LAK predicts that KAg2SbS3 (space group P-1, triclinic) has a formation enthalpy of -0.61 eV/atom. TASK predicts that Zn2MoO4(SeO3) (space group P21) (on the r2SCAN structure) has a calculated energy gap of 4.52 eV. r²SCAN+D4 predicts that orthorhombic antimony(III) sulfide has a volume of 24.9 Å3/atom. In experiments on Sb2S3 (Pnma), the volume is 24.37 Å³/atom (diffraction). PBE+D3 gives MoI2 (space group Cmce) a formation enthalpy of -0.31 eV/atom. Experimentally, it has a formation enthalpy of -105 kJ/mol.